Computed values

ordered ZnS0.2Se0.4Te0.4 in Imm2, No. 44
functional: r²SCAN
cell length a: 4.108 angstrom
lattice constant b: 4.109 angstrom
lattice constant c: 28.77 angstrom

LiC in Immm, No. 71
functional: r²SCAN
cell length a: 3.610 angstrom
lattice constant b: 4.822 angstrom
lattice constant c: 5.358 angstrom
density: 1.349 g/cc
⟨dNN⟩: 1.723 angstrom
average distance from Li to its 7 nearest neighbors: 2.346 angstrom
lab value: a = 3.652, b = 4.831, c = 5.434 Å (diffraction, on the paper's own axes), density 1.3 g/cm³ (orthorhombic)

MgMnSeTe in Pm, Bi substituting for Mn, 1 in 8
functional: GGA-PBEsol
cell length a: 6.940 angstrom
lattice constant b: 3.966 angstrom
lattice constant c: 6.948 angstrom
average distance from the dopant site to its 6 nearest neighbors: 2.960 angstrom
per-atom volume change ΔV/V0: 2.783 %

LiP5 in Pna21, No. 33
functional: GGA-PBE
cell length a: 10.52 angstrom
lattice constant b: 6.701 angstrom
lattice constant c: 6.624 angstrom
density: 2.301 g/cc
⟨dNN⟩: 2.267 angstrom
minimum atomic pair distance r_min: 2.195 angstrom
lab value: a = 10.439, b = 6.584, c = 6.545 Å (diffraction, on the paper's own axes)

CaMgC4 in Cm, No. 8
functional: GGA-PBE
cell length a: 6.981 angstrom
lattice constant b: 3.676 angstrom
lattice constant c: 6.961 angstrom

TiNbRu2 in P4/mmm
functional: GGA-PBEsol
cell length a: 4.373 angstrom
lattice constant c: 3.097 angstrom

ordered Ge0.25Si0.75 in P3m1, No. 156, P_{Ge}, 1-in-9 doping, with -1.5% equibiaxial strain parallel to (0001)
functional: GGA-PBE
cell length a: 3.844 angstrom
lattice constant c: 6.435 angstrom
average distance from the dopant site to its 4 nearest neighbors: 2.337 angstrom
per-atom volume change ΔV/V0: -0.669 %

SrMgSe2 in R-3m, No. 166, Ag_{Sr}, -1.5% equibiaxial strain in (0001) ∥ cubic {111}, replacing 1 in every 7
functional: GGA-PBEsol
cell length a: 4.063 angstrom
lattice constant c: 20.16 angstrom
average distance from the dopant site to its 6 nearest neighbors: 2.891 angstrom
per-atom volume change ΔV/V0: -1.051 %

HfMoCN in P3m1, No. 156
functional: r²SCAN
cell length a: 2.992 angstrom
lattice constant c: 5.757 angstrom

TiHfNbC3 in P3m1, No. 156
functional: GGA-PBEsol
cell length a: 3.152 angstrom
lattice constant c: 7.695 angstrom

Cu3PdN in Pm-3m
functional: GGA-PBE
cell length a: 3.889 angstrom
density: 8.782 g/cc
⟨dNN⟩: 2.106 angstrom
average distance from Cu to its 2 nearest neighbors: 1.944 angstrom

Sr2TiTaO6 in P4/mmm
functional: GGA-PBEsol
cell length a: 3.967 angstrom
lattice constant c: 7.937 angstrom
density: 6.647 g/cc
⟨dNN⟩: 2.126 angstrom
average distance from Ta to its 6 nearest neighbors: 1.984 angstrom